Simulation summary

Formula	Symmetry	Case	Functional	Result	measured
orthorhombic Ag5CdSn2	Pmm2	-1% uniaxial deformation along [100]	DFT (PBEsol)	lattice constant a 4.695 angstrom; lattice parameter b 6.108 angstrom; c-axis length 5.229 angstrom; ρ 9.845 g/cm³; average distance from each atom to its closest neighbor 2.915 angstrom; shortest bond length from Cd to its first coordination sphere 2.924 angstrom	-
cubic AuScGa2	Fm-3m	-	DFT (PBE)	lattice constant a 6.598 angstrom; ρ 8.818 g/cm³; average distance from each atom to its closest neighbor 2.857 angstrom	-
trigonal CdZnTe2	P3m1	-3% uniaxial deformation along [11-20]	DFT (PBE)	lattice constant a 4.517 angstrom; c-axis length 7.496 angstrom; ρ 5.548 g/cm³; average distance from each atom to its closest neighbor 2.718 angstrom; shortest bond length from Te to its first coordination sphere 2.677 angstrom; d_max from Te to its first coordination shell 2.851 angstrom	-
Cd10SSe9	Cm	-	DFT (PBEsol)	lattice constant a 35.03 angstrom; lattice parameter b 4.287 angstrom; c-axis length 7.412 angstrom; ρ 5.584 g/cm³; average distance from each atom to its closest neighbor 2.609 angstrom; interaxial angle β in the conventional cell 94.15 °	-
tetragonal Ba2GdTaO6	I4/m	-	PBE+U	lattice constant a 6.032 angstrom; c-axis length 8.625 angstrom	a = 5.997, c = 8.518 Å (tetragonal)
tetragonal RuCuAl4	P4/mmm	-	DFT (PBE)	lattice constant a 4.313 angstrom; c-axis length 5.432 angstrom; ρ 4.480 g/cm³; average distance from each atom to its closest neighbor 2.541 angstrom	-
tetragonal SrNi2Ge2	I4/mmm	P = 3 GPa	DFT (PBE)	lattice constant a 4.150 angstrom; c-axis length 10.16 angstrom; ρ 6.650 g/cm³; average distance from each atom to its closest neighbor 2.545 angstrom; shortest bond length from Sr to its first coordination sphere 3.250 angstrom; d_max from Sr to its first coordination shell 4.150 angstrom	SrNi2Ge2 (I4/mmm) at ambient pressure: a = 4.17, c = 10.25 Å
tetragonal Gd2O2Te	I4/mmm	-	DFT (PBE)	lattice constant a 3.980 angstrom; c-axis length 12.68 angstrom; ρ 7.841 g/cm³; average distance from each atom to its closest neighbor 2.525 angstrom	a = 3.96, c = 12.547 Å (powder X-ray diffraction)
tetragonal HfRuMoN3	I4mm	P = 4 GPa	DFT (PBEsol)	lattice constant a 3.107 angstrom; c-axis length 13.00 angstrom; ρ 11.05 g/cm³; average distance from each atom to its closest neighbor 2.029 angstrom; shortest bond length from Mo to its first coordination sphere 1.929 angstrom; d_max from Mo to its first coordination shell 1.929 angstrom	-
trigonal MoC	P3m1	-	DFT-LDA	lattice constant a 3.505 angstrom; c-axis length 21.51 angstrom; ρ 7.832 g/cm³; average distance from each atom to its closest neighbor 2.027 angstrom; shortest bond length from C to its first coordination sphere 2.024 angstrom; d_max from C to its first coordination shell 2.190 angstrom	MoC (hexagonal): density = 8.8 g/cm³ (theoretical density, approximate)
monoclinic PbSi2	C2/m	biaxially strained by +0.8% in the (001) plane	DFT (PBE)	lattice constant a 13.98 angstrom; lattice parameter b 4.225 angstrom; c-axis length 6.016 angstrom; ρ 5.442 g/cm³; average distance from each atom to its closest neighbor 2.476 angstrom; shortest bond length from Pb to its first coordination sphere 2.688 angstrom	-
tetragonal Na2SrGeS4	I-42m	-1.5% uniaxial deformation along [001]	r2SCAN meta-GGA	lattice constant a 7.179 angstrom; c-axis length 7.396 angstrom; ρ 2.914 g/cm³; average distance from each atom to its closest neighbor 2.445 angstrom; shortest bond length from Ge to its first coordination sphere 2.221 angstrom; d_max from Ge to its first coordination shell 2.221 angstrom	unstrained Na2SrGeS4 (trigonal, R3c): density = 2.998 g/cm³ (calculated from lattice parameters)
trigonal Sn2GeSeTe2	P-3m1	-	DFT (PBE)	lattice constant a 4.347 angstrom; c-axis length 10.65 angstrom; ρ 6.139 g/cm³; average distance from each atom to its closest neighbor 3.027 angstrom; shortest bond length from Sn to its first coordination sphere 3.034 angstrom; d_max from Sn to its first coordination shell 3.172 angstrom	-
TiCu	P-6m2	-	DFT (PBEsol)	lattice constant a 2.655 angstrom; c-axis length 4.527 angstrom; ρ 6.695 g/cm³; average distance from each atom to its closest neighbor 2.655 angstrom	TiCu (amorphous): density = 6.25 g/cm³
hexagonal SiSn	P63/mmc	-	DFT (PBEsol)	lattice constant a 3.805 angstrom; c-axis length 6.998 angstrom; ρ 5.557 g/cm³; average distance from each atom to its closest neighbor 2.808 angstrom	-
orthorhombic FeCoPt2	Pmmm	-	DFT (PBEsol)	lattice constant a 2.672 angstrom; lattice parameter b 3.685 angstrom; c-axis length 5.357 angstrom; ρ 15.90 g/cm³; average distance from each atom to its closest neighbor 2.637 angstrom	-
MgCrO4	Cmcm	-2% uniaxial strain along [001]	DFT (PBEsol)	lattice constant a 5.500 angstrom; lattice parameter b 8.354 angstrom; c-axis length 6.234 angstrom; ρ 3.254 g/cm³; average distance from each atom to its closest neighbor 1.714 angstrom; shortest bond length from Mg to its first coordination sphere 2.075 angstrom	MgCrO4 (Cmcm): a = 5.497, b = 8.368, c = 6.147 Å (diffraction, on the paper's own axes)
Ta2V3Si3	Ibam	-	DFT (PBE)	lattice constant a 9.643 angstrom; lattice parameter b 9.747 angstrom; c-axis length 4.871 angstrom	-
chalcopyrite CuGaTe2	I-42d	-0.75% uniaxial strain along [001]	DFT (PBE)	lattice constant a 6.109 angstrom; c-axis length 12.07 angstrom; ρ 5.728 g/cm³; average distance from each atom to its closest neighbor 2.613 angstrom; shortest bond length from Cu to its first coordination sphere 2.590 angstrom; d_max from Cu to its first coordination shell 2.590 angstrom	unstrained CuGaTe2 (I-42d): a = 5.99, c = 11.9 Å; unstrained CuGaTe2 (chalcopyrite, I-42d): density = 5.99 g/cm³
tetragonal BeSO4	I-4	P = 2 GPa	DFT (PBE)	lattice constant a 4.476 angstrom; c-axis length 6.947 angstrom; ρ 2.507 g/cm³; average distance from each atom to its closest neighbor 1.505 angstrom; shortest bond length from S to its first coordination sphere 1.481 angstrom; d_max from S to its first coordination shell 1.481 angstrom	BeSO4 (I-4) at ambient pressure: a = 4.49, c = 6.9 Å (diffraction); BeSO4 (tetragonal, I-4) at ambient pressure: density = 2.443 g/cm³
monoclinic Li2GaAlO4	C2/m	biaxially strained by -1.5% in the (010) plane	DFT (PBEsol)	lattice constant a 9.539 angstrom; lattice parameter b 2.874 angstrom; c-axis length 4.889 angstrom; ρ 4.388 g/cm³; average distance from each atom to its closest neighbor 1.958 angstrom; shortest bond length from Li to its first coordination sphere 2.052 angstrom	-
tetragonal Mg3Zn2O5	I4/mmm	-	DFT (PBEsol)	lattice constant a 2.999 angstrom; c-axis length 21.15 angstrom; ρ 4.952 g/cm³; average distance from each atom to its closest neighbor 2.109 angstrom	-
Ta2O5	Cmmm	-	DFT (PBE)	lattice constant a 3.859 angstrom; lattice parameter b 13.12 angstrom; c-axis length 3.877 angstrom; ρ 7.479 g/cm³; average distance from each atom to its closest neighbor 1.942 angstrom; shortest bond length from O to its first coordination sphere 1.908 angstrom	Ta2O5 (α, tetragonal): density = 8.53 g/cm³ (X-ray)
trigonal Hf4ZrSe10	P-3m1	biaxially strained by -2.4% in the (0001) plane	r2SCAN+D3(BJ)	lattice constant a 3.662 angstrom; c-axis length 31.28 angstrom; ρ 7.291 g/cm³; average distance from each atom to its closest neighbor 2.649 angstrom; shortest bond length from Se to its first coordination sphere 2.645 angstrom; d_max from Se to its first coordination shell 2.664 angstrom	-